DFT results

1. tetragonal SnCdLiNaTe₄ (space group I4̄): vdW-DF-cx K_0 23 GPa
2. TiNb2C2 (space group Immm): r2SCAN+SOC density of states within about 0.2 eV of the Fermi energy 0.443 states/eV per atom
3. monoclinic HfLi₂BaSe₃S (space group Cm): r²SCAN polycrystalline transverse sound velocity 1.749 km s⁻¹, Θ_D (elastic) 195.4 K
4. SiC3N4 (space group Pm): AFQMC cohesive energy 5.565 eV atom⁻¹
5. cubic GaLi₃ (space group Fm3̄m), (110) biaxial strain, ε_∥ = -3.6%, ε_⊥ = 0: MS2 density of states within about 0.2 eV of the Fermi energy 0.371 states/eV per atom, average Fermi velocity 8.413 10⁵ m/s, strain energy E_s 11.28 meV/atom, avg. in-plane stress (+ = tension) -3.289 GPa
6. orthorhombic Pd₄Ca₂SiGeAs₂ (space group Amm2): vdW-DF-cx (remark: doubtful: it includes the strain energy of another functional's geometry) heat of formation -0.78 eV atom⁻¹
7. W2Ru3Al3 (space group Amm2): HSE density of states within about 0.2 eV of the Fermi energy 0.213 states/eV per atom
8. rhombohedral Ba₄N₂HI (space group R3̄m): vdW-DF3-opt2 average electron effective mass 0.71 m_e
9. beta-beryllium oxide: AFQMC cohesive energy 6.181 eV atom⁻¹; vs experimental value: BeO (P63mc): cohesive energy 283 kcal/mol (four-coordinate structure)
10. CaCu4In (space group F-43m): PET-OMat-S (machine-learned potential) lowest zone-centre optic mode frequency (negative when imaginary) 99.75 1/cm
11. orthorhombic Mo₂ZrTaP₄ (space group Amm2): AM05 density of states within about 0.2 eV of the Fermi energy 0.311 states/eV per atom
12. ScZrNi4Ga2 (space group P-6m2): r2SCAN+rVV10 heat of formation -0.60 eV atom⁻¹
13. 3C-aluminum nitride, under 6 GPa: GGA-PBEsol isotropic average of the lattice thermal conductivity tensor at room temperature 335.5 W/(m K), lattice thermal conductivity (κ_xx + κ_yy + κ_zz)/3 at room temperature with one isotope per element 336.2 W/(m K); vs experimental value: AlN (phase not stated) at ambient pressure: thermal conductivity 254 W/(m K) (ceramic, 293 K, sintered 24 h at 1900 C with Y2O3, grain boundary phase eliminated, 0.04 wt% O, laser flash)
14. tetragonal W₃Mo₂Ta (space group P4/mmm): r²SCAN volume 16.1 A^3/atom
15. orthorhombic Al₇Ag (space group Pmmm): r2SCAN+SOC density of states within about 0.2 eV of the Fermi energy 0.382 states/eV per atom
16. tetragonal GaPt₂CaSi (space group I4mm): PET-OMat-S (machine-learned potential) heat of formation -0.85 eV atom⁻¹
17. trigonal SiGe (space group P3̄m1): WC (remark: doubtful: it includes the strain energy of another functional's geometry) E − E_ZB 9.99 meV/atom
18. paramontroseite vanadium dioxide, -1% biaxial strain parallel to (001): GGA-PBEsol volume 10.3 A^3/atom; vs experimental value: unstrained VO2 (Pnma): volume 11.21 Å³/atom (diffraction)
19. cubic RhNaCs₂Cl₆ (space group Fm3̄m): GGA-PBEsol (remark: doubtful) average high-frequency dielectric constant 3.445, directionally averaged long-wavelength refractive index 1.856
20. MgSiPSb (space group Cc): r²SCAN average electron effective mass 0.34 m_e
21. rhombohedral bismuth telluride, ε_[11̄00] = -1.2%, uniaxial: PET-OMat-S+D3(BJ) (machine-learned potential) (remark: without LO-TO splitting) highest optical phonon frequency at Γ 146 1/cm; vs experimental value: unstrained Bi2Te3 (rhombohedral, R-3m): highest zone-centre phonon 133 cm⁻¹ (300 K, Raman)
22. orthorhombic MgRb₂O₂ (space group Ibam): r²SCAN ε(0) 11.7
23. rhombohedral WCd₂MgO₆ (space group R3): GGA-PBEsol lowest zone-centre optic mode frequency (negative when imaginary) 39.24 1/cm
24. cubic Sn₇InPt₄ (space group P4̄3m): GGA-PBEsol heat of formation -0.50 eV atom⁻¹